Crystal, Symmetry, Functional, Mean atomic volume [Å^3/atom], expt.
CaGdPd4In2, P-6m2, r2SCAN meta-GGA, 20.6, -
AuO, P2_1/c, r2SCAN meta-GGA, 14.8, -
TiLiK2P2, Ibam, r2SCAN meta-GGA, 23.9, -
NiCu, P-3m1, r2SCAN meta-GGA, 11.0, -
Ag4YCa, Cmmm, r2SCAN meta-GGA, 21.4, -
InRhMg2, P4/mmm, r2SCAN meta-GGA, 18.3, -
Rh6Cr5Si, Immm, r2SCAN meta-GGA, 13.4, -
BaH2TeO2F4, Pmn2_1, r2SCAN meta-GGA, 13.7, -
Ca2MgGa6, P-3m1, r2SCAN meta-GGA, 20.4, -
HfZrPd, P4/nmm, r2SCAN meta-GGA, 19.6, -
ThTaN3, Pm-3m, r2SCAN meta-GGA, 13.2, -
Mn2Co2Ir2AlSi, P-4m2, r2SCAN meta-GGA, 12.5, -
MgNaK2F6, Fm-3m, r2SCAN meta-GGA, 14.3, -
NH11F8, P2_1/c, r2SCAN+rVV10, 8.4, volume 9.36 Å³/atom (diffraction)
CoTlS4, P-1, r2SCAN+rVV10, 22.5, -
Ga3CrMg2, Cmcm, r2SCAN meta-GGA, 17.2, -
SnIrRhMg, F-43m, r2SCAN meta-GGA, 15.6, -
Zn7MgBa3, Cmcm, r2SCAN meta-GGA, 27.4, -
C22H16O, P-1, r2SCAN+rVV10, 9.2, -
V2HgRb2O7, R-3m, r2SCAN meta-GGA, 19.7, -
InNiTh, P-62m, r2SCAN meta-GGA, 21.4, -
Nb2CaLiO6F, I-4m2, r2SCAN meta-GGA, 13.2, -
Mn2Ac2RaO7, I4/mmm, r2SCAN+U, 14.3, -
RhIrB, Fdd2, r2SCAN meta-GGA, 12.0, -